Simulation summary

| formula | symmetry | system | functional | remark | result | measured |
|---|---|---|---|---|---|---|
| alpha-Ti | P63/mmc | -2.4% biaxial strain in the (0001) plane | GFN1-xTB (tight binding) | - | wavenumber of the lowest-lying optical phonon at the Brillouin zone centre (negative if imaginary) 147.8 cm^-1 | - |
| MgZnSe2 | R-3m | - | GGA-PBEsol | doubtful: the gap is so narrow that the bands may be inverted | orientationally averaged effective hole mass (harmonic average) 0.558 m_0 | - |
| AlPtTi2 | P3m1 | - | GGA-PBEsol | - | bulk elastic modulus 149 GPa | - |
| IrCu | P-6m2 | - | vdW-DF-cx | - | ΔHf 0.2 eV per atom | - |
| Al3NiAg | P3m1 | - | RPBE | - | mean density of states in a window of roughly ±0.2 eV centred on EF 0.197 states/eV per atom | - |
| ordered Ge0.25Si0.75 | Fmm2 | uniaxially strained by +1% along [100] | GGA-PBEsol | - | vt (polycrystal) 3.719 km/s; Debye temperature from elastic constants 440.5 K | - |
| Ag2PbS2 | P-3m1 | - | GGA-PBEsol | - | bulk elastic modulus 71 GPa | - |
| BaCu2S2 | I4/mmm | +1.5% biaxial strain in the (001) plane | GGA-PBEsol | doubtful | avg. in-plane stress (+ = tension) 1.829 GPa | - |
| α-Zr | - | uniaxially strained by +1.2% along [11-20] | r²SCAN | - | volume 24 Å³/atom | unstrained Zr (P63/mmc): volume = 23.28 Å³/atom (diffraction) |
| β-CsCl | - | - | GGA-PBEsol | - | VRH shear modulus G 6.70 GPa; Young's modulus (Voigt–Reuss–Hill average) 17.47 GPa; elastic modulus C11 34.25 GPa; elastic modulus C12 5.05 GPa; elastic modulus C44 3.74 GPa | CsCl (Pm-3m): shear modulus = 10.1 GPa; CsCl (cubic, Pm-3m): Young's modulus = 25 GPa (polycrystal, 293 K) |
| AlB2-type LuB2 | - | - | GGA-PBEsol | doubtful | e-ph resistivity at 300 K (I ∥ ab) 9.192 micro-ohm cm; e-ph resistivity at 300 K (I ∥ c) 10.36 micro-ohm cm; EPC constant λ 0.358 | - |
| B4AsN3 | P-43m | - | GGA-PBEsol | - | bulk elastic modulus 268 GPa | - |
| Zn2CaSb2 | P-3m1 | -1.5% (0001) biaxial strain | r²SCAN+D4 | - | calculated lowest direct bandgap 0.381 eV | unstrained Zn2CaSb2 (P-3m1): band gap = 0.26 eV (polycrystal, thermal gap from the Seebeck maximum) |
| monoclinic Ga2O3 | - | - | GGA-PBEsol | - | volume 11 Å³/atom | volume = 10.44 Å³/atom (273 K, diffraction) |
| VPd2 | Immm | - | GGA-PBEsol | - | mean density of states in a window of roughly ±0.2 eV centred on EF 0.818 states/eV per atom; Fermi-surface average of vF 4.050 10⁵ m/s; VRH shear modulus G 91.99 GPa; Young's modulus (Voigt–Reuss–Hill average) 242.9 GPa; ν_VRH 0.320; longitudinal wave velocity of the polycrystalline aggregate 5.745 km/s | - |
| L12 Ir3Zr | Pm-3m | - | vdW-DF2 | - | mean density of states in a window of roughly ±0.2 eV centred on EF 0.827 states/eV per atom; Fermi-surface average of vF 4.603 10⁵ m/s; VRH shear modulus G 125.0 GPa; Young's modulus (Voigt–Reuss–Hill average) 315.4 GPa; elastic modulus C11 333.6 GPa; elastic modulus C12 164.2 GPa | - |
| calcite (CaCO3) | - | - | GGA-PBEsol | - | lattice constant a 5.007 Å; cell length c 16.86 Å; density 2.725 g/cm^3; mean nearest-neighbour (NN) spacing 1.506 Å | a = 4.99, c = 17.1 Å (calcite), density = 2.72 g/cm³ (calcite, specific gravity) |
| wurtzite ZnO | - | - | r²SCAN | - | calculated bandgap 1.2 eV | band gap = 3.44 eV |
| Ag2In | R-3m | - | revPBE | - | ΔHf 0.0 eV per atom | - |
| HfTa2C3 | I4/mmm | - | GGA-PBEsol | - | elastic modulus C33 715.3 GPa; elastic modulus C44 188.3 GPa; ν_VRH 0.213; longitudinal wave velocity of the polycrystalline aggregate 6.598 km/s; vt (polycrystal) 3.985 km/s; Debye temperature from elastic constants 584.0 K | - |
| PtTiSi | Pnma | - | GGA-PBEsol | - | VRH shear modulus G 104.9 GPa; Young's modulus (Voigt–Reuss–Hill average) 269.1 GPa; ν_VRH 0.282; longitudinal wave velocity of the polycrystalline aggregate 5.790 km/s; vt (polycrystal) 3.189 km/s; Debye temperature from elastic constants 433.5 K | - |
| Al2ScInN4 | R-3m | in the unit cell of YScAl2N4 | GGA-PBEsol | - | wavenumber of the lowest-lying optical phonon at the Brillouin zone centre (negative if imaginary) 108.6 cm^-1 | - |
| inverse perovskite InLu3N | - | - | GGA-PBEsol | - | ν_VRH 0.198; longitudinal wave velocity of the polycrystalline aggregate 4.358 km/s; vt (polycrystal) 2.673 km/s; Debye temperature from elastic constants 324.8 K | - |
| WTaN | P3m1 | - | GGA-PBE | - | mean density of states in a window of roughly ±0.2 eV centred on EF 0.609 states/eV per atom; Fermi-surface average of vF 6.007 10⁵ m/s; polarization-averaged intraband plasma energy 7.055 eV; basal-plane Drude plasma energy ħω_p 6.668 eV; unscreened plasma frequency along c 7.771 eV; ⟨ρλ⟩ (orientational average) 6.516 10⁻¹⁶ Ω m² | - |